Simulation summary

Q: What does r2SCAN give for Mg2Y4C (space group Cmmm)?
A: The formation energy is -0.25 eV/atom.

Q: What does r2SCAN give for Ir3Fe (space group P6_3/mmc)?
A: The density of electronic states at εF is 0.78 per eV per atom.

Task: estimate the r2SCAN+rVV10 result for C11H9NO4 (space group P2_1).
Answer: splitting of the top two valence bands 0.00 eV

Task: estimate the HSE06 result for Mn2TlRb2F7 (space group I4/mmm).
Answer: calculated min. direct gap 4.83 eV and calculated energy gap including spin-orbit interaction 4.49 eV

Q: What does r2SCAN give for IrNi15Ge4 (space group P4/mmm)?
A: The μ_Ir is 0.82 Bohr magnetons.

Task: estimate the r2SCAN+rVV10 result for C10H10BrClN2OS (space group P-1).
Answer: calculated E_gap 2.61 eV

Q: What does r2SCAN give for BaCa(HPO4)2 (space group P21/c)?
A: The stiffness coefficient c11 is 113 GPa, the stiffness coefficient c12 is 45.6 GPa, the stiffness coefficient c13 is 31.8 GPa, the stiffness coefficient c22 is 135 GPa, the stiffness coefficient c23 is 55.8 GPa and the stiffness coefficient c33 is 86.4 GPa.

Task: estimate the r2SCAN+rVV10 result for C6H12CaO14P2 (space group P-1).
Answer: volume 9.6 Å^3/atom
In the lab, C6H12CaO14P2 (P-1) shows a volume of 10.33 Å³/atom (diffraction).